First-principles data

Formula, Symmetry, Case, Method, Remark, Formation energy [eV/atom], expt.
WReS4 (tungsten rhenium sulfide), -, 2D sheet, PBEsol, -, -0.63, -
Nb2Si3C5, P3m1, -, LDA, doubtful: it includes the strain energy of another functional's geometry, 0.01, -
PbBi2ZrO6 (lead bismuth zirconium oxide), I-42m, -, PBE, doubtful: it includes the strain energy of another functional's geometry, -1.25, -
ScAlTe3 (scandium aluminum telluride), P3m1, -, r²SCAN+D3(BJ), -, -0.74, -
AlBNSb, P3m1, -, r2SCAN, -, -0.26, -
GeTe3O, Cm, -, rev-vdW-DF2, -, -0.23, -
AuCuMn2As2 (gold copper manganese arsenide), P-4m2, -, PET-OMat-S (machine-learned potential), -, 0.02, -
Fe2OSe, P4/mmm, -, rVV10, not the ground state, -0.46, -
Ca2CdZnO4 (calcium cadmium zinc oxide), P4/mmm, -, SevenNet-0 (machine-learned potential), -, -2.05, -
Pb2SeTe, Pmc21, -, LDA, doubtful: it includes the strain energy of another functional's geometry, -0.36, -
InGa2AlTe4 (indium gallium aluminum telluride), P3m1, -, PET-OMat-S+D3(BJ) (machine-learned potential), -, -0.29, -
4H-SiC, P63mc, started as P63mc (form 2), PET-OMat-S (machine-learned potential), -, -0.26, formation enthalpy = -66.6 kJ/mol (4H)
KLiNb2O6 (potassium lithium niobium oxide), R3, -, SevenNet-0+D3(BJ) (machine-learned potential), -, -2.48, -
Si3GeSn2, Imm2, -, r2SCAN, -, 0.13, -
EuAu3Ge (europium gold germanide), P4/nmm, -, PBE+U, -, -0.52, -
NaSbSeTe, R3m, -, PET-MAD-S 1.6 (machine-learned potential), -, -0.63, -
LuPt2Si2 (lutetium platinum silicide), I4/mmm, -, r2SCAN, -, -1.03, -
TiWAl6 intermetallic, C2/m, -, PBE, -, -0.29, -
Ge2Si5C5, Cm, -, r²SCAN+D3(BJ), -, 0.55, -
Sc2Ga2AlN5, I-4m2, -, LDA, doubtful: it includes the strain energy of another functional's geometry, -1.39, -
SnWO5 (tin tungsten oxide), I4mm, -, PW91, doubtful: it includes the strain energy of another functional's geometry, -1.80, -
CoCuGa6 intermetallic, P-6m2, -, PBE, doubtful: it includes the strain energy of another functional's geometry, 0.04, -
In2BiSbTe4, C2/m, -, LDA, doubtful: it includes the strain energy of another functional's geometry, -0.20, -
Ba3ZrHf2O9, P4/mmm, -, r2SCAN, -, -3.64, -
Ga3PAs2, Imm2, -, rSCAN, doubtful: it includes the strain energy of another functional's geometry, -0.47, -
AuCu3-type YSn3, Pm-3m, -, LDA, -, -0.47, formation enthalpy = -209.2 kJ/mol (calorimetry)
Y3Sc2N5 (yttrium scandium nitride), R-3m, -, PET-OMAD-S+D3(BJ) (machine-learned potential), -, -2.05, -
Cd2Nb, Fddd, -, PBEsol, -, 0.39, -
zinc tin nitride, Pca21, -, PET-OMat-S (machine-learned potential), -, 0.05, -
AlInO3 (aluminum indium oxide), R3c, -, MACE-MPA-0 (machine-learned potential), -, -2.39, -
CdZn7O8, Amm2, -, r2SCAN, -, -1.56, -
Pt2GeSi, P4/mmm, -, LAK, doubtful: it includes the strain energy of another functional's geometry, -0.09, -